First-principles data

## Sr2Sc2O5 (P4/mmm)
r²SCAN results
unit-cell parameter a: 4.083 Å
lattice constant c: 7.846 Å
density: 4.381 g/cm3
average nearest-neighbour interatomic distance: 2.184 Å

## In5P2Bi2Sb (C2), +1.5% biaxial strain in the (001) plane
r²SCAN results
unit-cell parameter a: 14.37 Å
cell length b: 6.473 Å
lattice constant c: 10.08 Å
density: 5.976 g/cm3
average nearest-neighbour interatomic distance: 2.679 Å
min. Sb–1NN distance: 2.842 Å

## Sn6TeSe (Pmm2), -0.8% biaxial strain in the (010) plane
GGA-PBEsol results
unit-cell parameter a: 4.289 Å
cell length b: 6.037 Å
lattice constant c: 16.87 Å
density: 6.986 g/cm3
average nearest-neighbour interatomic distance: 2.977 Å
min. Sn–1NN distance: 2.912 Å

## IrCo3Ni (Imm2), +1% biaxial strain in the (010) plane
GGA-PBEsol results
unit-cell parameter a: 2.579 Å
cell length b: 3.465 Å
lattice constant c: 12.60 Å
density: 12.62 g/cm3
average nearest-neighbour interatomic distance: 2.438 Å
min. Ni–1NN distance: 2.394 Å

## ordered Al1.5Ga2.5C3 (Pm)
r²SCAN results
unit-cell parameter a: 5.829 Å
cell length b: 3.365 Å
lattice constant c: 8.762 Å
density: 4.971 g/cm3
average nearest-neighbour interatomic distance: 1.987 Å
lattice parameter β (conventional cell): 102.8 degrees

## Ti2NbCu12 (I4/m)
r²SCAN results
unit-cell parameter a: 5.729 Å
lattice constant c: 11.42 Å
density: 8.425 g/cm3
average nearest-neighbour interatomic distance: 2.524 Å
min. Cu–1NN distance: 2.504 Å
longest Cu bond length in the first coordination shell: 2.697 Å

## W2Ir3Co3 (P-6m2), +1.5% biaxial strain in the (11-20) plane
GGA-PBEsol results
unit-cell parameter a: 5.400 Å
lattice constant c: 4.247 Å
density: 17.58 g/cm3
average nearest-neighbour interatomic distance: 2.613 Å
min. Ir–1NN distance: 2.588 Å
longest Ir bond length in the first coordination shell: 2.771 Å

## Y4SiPTeSe (P2/m)
r²SCAN results
unit-cell parameter a: 7.158 Å
cell length b: 4.128 Å
lattice constant c: 7.297 Å
density: 5.062 g/cm3
average nearest-neighbour interatomic distance: 2.876 Å

## Cu2HgGeSe2Te2 (Amm2), +1.2% uniaxial strain along [100]
r²SCAN results
unit-cell parameter a: 8.605 Å
cell length b: 8.495 Å
lattice constant c: 11.40 Å
density: 6.486 g/cm3
average nearest-neighbour interatomic distance: 2.514 Å
min. Cu–1NN distance: 2.420 Å

## FePt3Ni12 (P4/mmm), at 8 GPa
r²SCAN results
unit-cell parameter a: 3.563 Å
lattice constant c: 14.18 Å
density: 12.41 g/cm3
average nearest-neighbour interatomic distance: 2.489 Å
min. Pt–1NN distance: 2.519 Å
longest Pt bond length in the first coordination shell: 2.554 Å

## Ge3Bi2Te6 (R3m), at 0.5 GPa
r2SCAN+rVV10 results
unit-cell parameter a: 4.231 Å
lattice constant c: 64.08 Å
density: 7.029 g/cm3
average nearest-neighbour interatomic distance: 2.933 Å
mean first-shell distance ⟨R⟩ for the Te site: 3.051 Å
experiment: Ge3Bi2Te6 (R3m) at ambient pressure: density 7.15 g/cm³ (directly measured density); Ge3Bi2Te6 (R3m) at ambient pressure: a = 4.273 Å (powder X-ray diffraction)

## MgSiO3 (P21/c), +2% biaxial strain in the (100) plane
r²SCAN results
unit-cell parameter a: 18.10 Å
cell length b: 8.998 Å
lattice constant c: 5.285 Å
density: 3.098 g/cm3
average nearest-neighbour interatomic distance: 1.697 Å
min. Si–1NN distance: 1.591 Å
experiment: unstrained MgSiO3 (enstatite, Pbca): density 3.2 g/cm³ (approximate value)